Computed values

With WC+SOC, we obtain for Zr₂TiNi [P4/mmm] a N(E) within ~0.2 eV of EF of 1.052 states/eV per atom and a Fermi velocity averaged over the Fermi surface of 2.707 10⁵ m/s.
Calculations on MgBeO₂ [Cm] with PET-OMAD-S (machine-learned potential) yield an arithmetic mean of the Voigt and Reuss shear moduli of 44.72 GPa, a VRH Young's modulus of 121.0 GPa, a maximum zone-centre vibrational frequency of the computational cell of 835.3 cm-1, a ΔH_mix relative to BeO (P63mc) and MgO (P63mc) of 145.3 meV atom⁻¹, a VRH Poisson's ratio of 0.353 and a longitudinal sound speed in the polycrystalline material of 8.188 km/s.
When Ga2O3 (C2/m) is measured, the volume is 10.44 Å³/atom (273 K, diffraction). Calculations on α-gallium oxide with r²SCAN yield an atomic volume of 9.6 A^3/atom.
With vdW-DF3-opt2, we obtain for MgCdZn₂O₄ [I-42m] an atomic volume of 13.0 A^3/atom.